Simulation summary

## anatase-type SnO₂
PET-OMAD-S (machine-learned potential) results
average volume per atom: 13.7 Å3/atom
measured: SnO2 (P42/mnm): volume 11.92 Å³/atom (diffraction)

## AlBP2 [R3m], +1.6% uniaxial strain along [0001]
PBEsol on HSE06 bands+SOC results
average μe perpendicular to the stress direction at T = 300 K: 303.4 cm²/(V s)

## CsCl-type HfOs
r²SCAN results
calculated VBM–CBM gap: 0.00 eV

## antifluorite Rb₂Se [Fm3̄m], (001)-plane biaxial strain: -2.25%
revTPSS results
strain energy per atom: 3.942 meV atom⁻¹
average in-plane stress (σxx + σyy)/2 (tensile > 0): -0.639 GPa

## tetragonal H2 Mo1 [I4/mmm], at the lattice parameters of TiH₂
r²SCAN results
Debye temperature ΘD from the average sound velocity: 602.6 K

## hexagonal diamond Si [P63/mmc], +2.25% shear strain between [1-100] and [11-20]
PET-MAD-S 1.6 (machine-learned potential) results
strain energy per atom: 1.545 meV atom⁻¹
shear stress component: 1.176 GPa

## zircon-type ZrSiO₄, under an applied pressure of 10 GPa
PBEsol results
Hill shear modulus: 109.2 GPa
E_VRH: 288.6 GPa
elastic modulus C11: 492.2 GPa
elastic modulus C12: 102.8 GPa
elastic modulus C13: 181.7 GPa
measured: ZrSiO4 (I41/amd) at ambient pressure: shear modulus 109.3 GPa (single crystal, 295 K, Voigt-Reuss-Hill average of measured adiabatic elastic constants); ZrSiO4 (zircon, I41/amd) at ambient pressure: Young's modulus 195 GPa (298 K), C11 423.7 GPa (single crystal), C12 70.3 GPa (single crystal, set iii of three), C13 154.2 GPa (single crystal, set ii of three)

## wurtzite ZnO [P63mc], -0.5% biaxial strain in the (0001) plane
PBEsol results
(0001) out-of-plane strain: 0.519 %

## ZrInN2 [P4/mmm]
PBEsol results
polycrystalline longitudinal sound velocity: 6.289 km/s
transverse elastic wave velocity in the polycrystal: 3.232 km/s
Debye temperature ΘD from the average sound velocity: 465.1 K

## B1 KH
PBEsol results
ν (Hill average): 0.199
polycrystalline longitudinal sound velocity: 4.425 km/s
transverse elastic wave velocity in the polycrystal: 2.712 km/s
Debye temperature ΘD from the average sound velocity: 318.1 K

## vacancy-ordered double perovskite Cs₂PtI₆
PBEsol+SOC results
calculated direct band gap: 0.554 eV
measured: band gap 1.3 eV (powder, experimental gap)

## orthorhombic B3 N2 P1 [Imm2]
PBEsol results
enthalpy of formation: -0.63 eV per atom

## Ni3CdN [Pm-3m]
PBEsol results
direction-averaged ωp: 3.399 eV
directionally averaged resistivity–mean free path product: 13.87 10⁻¹⁶ Ω m²
ν (Hill average): 0.338
polycrystalline longitudinal sound velocity: 5.861 km/s
transverse elastic wave velocity in the polycrystal: 2.899 km/s
Debye temperature ΘD from the average sound velocity: 436.4 K

## GaBP2 [P3m1]
PBE results
average volume per atom: 16.1 Å3/atom

## Cs2AgInCl6 double perovskite [Fm-3m]
PBEsol results
remark: doubtful
mean clamped-ion dielectric constant: 3.991
static refractive index n(0) averaged over directions: 1.998

## 4H-ZnS
HSE06 results
calculated VBM–CBM gap: 3.51 eV
measured: band gap 3.85 eV (4H)